HfGe2 (Cmcm)
functional: HSE06 hybrid DFT
remark: without LO-TO splitting
highest phonon wavenumber at q = 0 (without LO–TO splitting): 244 cm-1

monoclinic MoSSe (P2₁/m, No. 11), on the lattice of SnSSe
functional: rVV10
remark: without LO-TO splitting
highest phonon wavenumber at q = 0 (without LO–TO splitting): 257 cm-1
lab value: MoSSe (P3m1): highest zone-centre phonon = 442 cm⁻¹ (film, 1 layer, 10 K, Raman)

Cd2Ge2P3Sb (C2)
functional: DFT (PBEsol)
remark: without LO-TO splitting
highest phonon wavenumber at q = 0 (without LO–TO splitting): 362 cm-1

tetragonal IrSi (P4/nmm, No. 129)
functional: PET-OMat-S (machine-learned potential)
remark: without LO-TO splitting
highest phonon wavenumber at q = 0 (without LO–TO splitting): 374 cm-1

trigonal Zn₆S₅Se (P31m, No. 157)
functional: DFT (PBEsol)
remark: without LO-TO splitting
highest phonon wavenumber at q = 0 (without LO–TO splitting): 333 cm-1

orthorhombic VRu₂ (Immm, No. 71), -1.6% biaxial strain in the (100) plane
functional: DFT (PBEsol)
remark: without LO-TO splitting
highest phonon wavenumber at q = 0 (without LO–TO splitting): 246 cm-1

rhombohedral ScInSSe (R3m, No. 160)
functional: MACE-MPA-0 (machine-learned potential)
remark: without LO-TO splitting
highest phonon wavenumber at q = 0 (without LO–TO splitting): 278 cm-1

InGa2Al3As6 (P3m1), +3% biaxial strain in the (0001) plane
functional: DFT (PBEsol)
remark: without LO-TO splitting
highest phonon wavenumber at q = 0 (without LO–TO splitting): 361 cm-1

tetragonal Cs₂MoOI₅ (I4mm, No. 107)
functional: HSE06 hybrid DFT
remark: not the ground state; without LO-TO splitting
highest phonon wavenumber at q = 0 (without LO–TO splitting): 1027 cm-1

tetragonal Ga₅P₄Sb (I4̄m2, No. 119), on the lattice of Ga5As4Sb
functional: MACE-MPA-0 (machine-learned potential)
remark: without LO-TO splitting
highest phonon wavenumber at q = 0 (without LO–TO splitting): 314 cm-1

trigonal Sc₂InAlN₄ (P3m1, No. 156)
functional: PET-OMAD-S (machine-learned potential)
remark: without LO-TO splitting
highest phonon wavenumber at q = 0 (without LO–TO splitting): 715 cm-1

GaAl2N3 (Imm2)
functional: DFT (PBEsol)
remark: without LO-TO splitting
highest phonon wavenumber at q = 0 (without LO–TO splitting): 715 cm-1